Sc2PH2 (P-3m1) was studied in r2SCAN meta-GGA, where its formation energy from the elements equals -1.09 eV/atom.
Within DFT (PBEsol), Dy2Rh2CdBi2 (P-4m2) is found to have a formation energy from the elements of -0.55 eV/atom.
TaReSi (P-62m) was studied in r2SCAN meta-GGA, where its formation energy from the elements equals -0.53 eV/atom.
GaRhO3 (R3c) was studied in r2SCAN meta-GGA, where its formation energy from the elements equals -1.47 eV/atom.
Sc3AuHg2N2 (P-3m1) was studied in r2SCAN+rVV10, where its formation energy from the elements equals -1.23 eV/atom.
Within r2SCAN meta-GGA, CsNaNi4As4 (P4/mmm) is found to have a formation energy from the elements of -0.42 eV/atom.
Within PBE+D3, (NO2)BrF6 (Cm) is found to have a formation energy from the elements of -0.82 eV/atom.
Within HSE06 hybrid DFT, Mg6SbAsN2 (P4/mmm) is found to have a formation energy from the elements of -0.75 eV/atom.
Within r2SCAN meta-GGA, B2SeS (R3m) is found to have a formation energy from the elements of -0.32 eV/atom.
Within r2SCAN meta-GGA, SrPdAg4 (Cmmm) is found to have a formation energy from the elements of -0.27 eV/atom.
RbNa2BN2 (Immm) was studied in r2SCAN meta-GGA, where its formation energy from the elements equals -0.50 eV/atom.
Within r2SCAN+D4, Ge2TeI2 (R-3m) is found to have a formation energy from the elements of -0.17 eV/atom.
BeAuAlO3 (R3m) was studied in r2SCAN meta-GGA, where its formation energy from the elements equals -2.37 eV/atom.
Within r2SCAN+rVV10, K3Ta2AsS11 (Cc) is found to have a formation energy from the elements of -0.98 eV/atom.
CaCrN2 (I-42d) was studied in r2SCAN meta-GGA, where its formation energy from the elements equals -0.92 eV/atom.
3R-TaS2 was studied in vdW-DF-cx, where its formation energy from the elements equals -1.13 eV/atom. Experiment gives TaS2 (P63/mmc) a formation enthalpy of -354 kJ/mol (powder, Kubaschewski's thermochemical tables).
Within r2SCAN+rVV10, RbBrF (R-3m) is found to have a formation energy from the elements of -1.92 eV/atom.
NiNbTe5 (Cmcm) was studied in r2SCAN+rVV10, where its formation energy from the elements equals -0.38 eV/atom.
Within r2SCAN meta-GGA, Ti5NbCuGe (Pmm2) is found to have a formation energy from the elements of -0.24 eV/atom.
Within r2SCAN meta-GGA, KTl2BS3 (Cm) is found to have a formation energy from the elements of -0.73 eV/atom.
Within r2SCAN meta-GGA, KHgF3 (Pm-3m) is found to have a formation energy from the elements of -2.12 eV/atom.
Yb2Hg (Pnma) was studied in r2SCAN meta-GGA, where its formation energy from the elements equals -0.47 eV/atom.
Bi3Se4Br (C2/m) was studied in r2SCAN+rVV10, where its formation energy from the elements equals -0.51 eV/atom.
NaGe2HO (P-3m1) was studied in r2SCAN+rVV10, where its formation energy from the elements equals -0.73 eV/atom.